DFT results

Formula & Symmetry & Case & lab value & Theory & Remark & Result \\
\hline
potassium hexachlorotungstate(IV) & Fm3̄m, cubic & - & - & PET-OMAD-S (machine-learned potential) & - & average volume per atom 25 A^3/atom \\
C4 Fe5 Sc2 & Pbam, orthorhombic & - & - & DFT (PBE) & - & average volume per atom 10 A^3/atom \\
Al4 Ir1 Ni1 Pt2 & Pmm2, orthorhombic & - & - & r2SCAN meta-GGA & doubtful: it includes the strain energy of another functional's geometry & formation energy from the elements -0.9 eV atom⁻¹ \\
Li2 Mg1 Mn3 O8 & R3̄m, rhombohedral & - & - & DFT-LDA & - & calculated band-gap energy 0.5 eV \\
Ca2BiBr & P-6m2 & - & - & DFT (PBE) & - & mass density 4.457 g/cm³; mean NN distance 3.206 Å; lattice parameter along the a axis 4.536 Å; unit cell dimension c 7.717 Å; ⟨d⟩ from the Ca site to its 7 NNs 3.294 Å \\
Al3 In1 O6 & Cm, monoclinic & - & - & DFT (PBEsol) & - & CBM effective mass 0.32 m_0 \\
Al1 Ga4 P5 & Cm, monoclinic & biaxial ε_∥ = +2%, (001) plane & - & HSE06@PBE & - & calculated band-gap energy 2.0 eV \\
Mn6SnBi & P-6m2 & -3% biaxial strain in the (11-20) plane & - & DFT-LDA & - & total magnetic moment per atom 1.4 μB per atom \\
Ni4 Si1 Sn3 & Pm, monoclinic & - & - & r2SCAN meta-GGA & - & lattice parameter along the a axis 5.744 Å; cell length b 3.610 Å; unit cell dimension c 6.005 Å; mass density 8.255 g/cm³; mean NN distance 2.419 Å; conventional unit-cell parameter β 90.08 ° \\
lanthanum oxide & P6/mmm, hexagonal & biaxial ε_∥ = +1%, (0001) plane & unstrained La2O3 (P-3m1): density 6.51 g/cm³ (theoretical full density) & DFT (PBEsol) & - & lattice parameter along the a axis 6.362 Å; unit cell dimension c 3.238 Å; mass density 4.766 g/cm³; mean NN distance 2.448 Å; distance from oxygen to the closest atom in its first coordination shell 2.448 Å; distance from O to its farthest first-shell neighbor 2.448 Å \\
zinc-blende gallium antimonide & F4̄3m, cubic & biaxial ε_∥ = +2%, (001) plane & GaSb (F-43m): highest zone-centre phonon 226 cm⁻¹ (by Raman scattering, on a bulk sample) & SevenNet-l3i5 (machine-learned potential) & without LO-TO splitting & maximum zone-center phonon frequency (no LO-TO splitting) 171 cm-1 \\
Ga1 Mn3 & Pm, monoclinic & - & Ga1 Mn3 (I4/mmm): ordered moment 3 μB (powder, for Mn, neutron diffraction) & DFT (PBEsol) & - & near-Fermi-level density of states (DOS, window half-width ≈ 0.2 eV) 1.012 states/eV per atom; maximum local spin moment 2.310 μ_B \\
α-cristobalite SiO2 & P41212 & - & SiO2 (phase not stated): band gap 9.0 eV (300 K) & MS2 & - & calculated band-gap energy 5.9 eV \\
10H-silicon carbide & P3m1, trigonal & 5 GPa & SiC (4H, P63mc) at ambient pressure: hole mass 1 m_e (300 K) & GFN1-xTB (tight binding) & - & directional harmonic mean hole mass ⟨1/m_h*⟩⁻¹ 1.047 m_0 \\
Ga1 K2 Na1 P2 & Ibam, orthorhombic & - & - & DFT (PBE) & - & distance from P to its farthest first-shell neighbor 2.481 Å \\
Ag1 Na1 O1 & F4̄3m, cubic & - & Ag1 Na1 O1 (I-4m2): volume 17.37 Å³/atom (diffraction) & WC & - & average volume per atom 15 A^3/atom \\
hexagonal La2O2S & P-3m1 & +2.4% biaxial strain in the (10-10) plane & - & DFT (PBEsol) & - & ε_s 18 \\
ZnCNi3 & Pm-3m & - & - & DFT (PBEsol) & - & near-Fermi-level density of states (DOS, window half-width ≈ 0.2 eV) 0.836 states/eV per atom \\
tungsten disulfide & P2₁/c, monoclinic & -2% uniaxial strain parallel to [001] & - & DFT (PBEsol) & - & near-Fermi-level density of states (DOS, window half-width ≈ 0.4 eV) 0.244 states/eV per atom; E(ε) − E(0) 3.857 meV/atom; uniaxial stress (+ tensile, − compressive) -3.768 GPa \\
N5 Nb2 Ta2 Ti1 & R3m, rhombohedral & - & - & PET-OMat-S (machine-learned potential) & - & formation energy from the elements -1.1 eV atom⁻¹ \\
C2 Si1 V1 & P3m1, trigonal & in the NbSiC₂ lattice & - & DFT (PBEsol) & - & mean NN distance 1.972 Å; ⟨d⟩ from the V site to its 4 NNs 2.020 Å \\
Mn3Zn & I4/mmm & - & - & DFT (PBEsol) & - & formation energy from the elements 0.1 eV atom⁻¹ \\
Ge1 O1 P2 Si1 & P2₁, monoclinic & - & - & DFT (PBEsol) & - & CBM effective mass 0.36 m_0 \\
O1 S3 Tl2 Y2 & Pm, monoclinic & in the K₂Y₂S₃O lattice & - & MS2 & - & CBM effective mass 0.65 m_0 \\
Si4 V1 W1 & C2/m, monoclinic & - & - & r2SCAN meta-GGA & - & near-Fermi-level density of states (DOS, window half-width ≈ 0.2 eV) 0.307 states/eV per atom \\
Mo1 Re1 S4 & P6̄m2, hexagonal & 2 GPa & - & rev-vdW-DF2 & - & near-Fermi-level density of states (DOS, window half-width ≈ 0.2 eV) 0.564 states/eV per atom; maximum local spin moment 0.000 μ_B \\
Fe3 Mn1 Na3 O8 & R3̄m, rhombohedral & - & - & PBE+U & - & formation energy from the elements -1.9 eV atom⁻¹ \\
Ba6V5PtO18 & P1 & - & - & PBE+U & - & lattice parameter along the a axis 5.747 Å; cell length b 5.760 Å; unit cell dimension c 14.15 Å \\
TlBiS2 & R-3m & - & volume 26.59 Å³/atom (295 K, diffraction) & DFT (PBE) & - & average volume per atom 28 A^3/atom \\
Co3 Ge1 Pd3 Si2 & P6̄, hexagonal & spin polarization neglected & - & DFT (PBE) & - & energy difference ΔE relative to the calculation started from ferromagnetic (FM) order 22.20 meV per Co atom \\
Al1 Cu2 Ga1 Se4 & I4̄, tetragonal & +3% strain along [100], no Poisson relaxation & - & GLLB-SC & - & CBM effective mass 0.12 m_0 \\
C5 Ge1 Si4 Sn2 & Pm, monoclinic & +0.5% uniaxial strain parallel to [100] & - & DFT-LDA & - & near-Fermi-level density of states (DOS, window half-width ≈ 0.4 eV) 0.085 states/eV per atom \\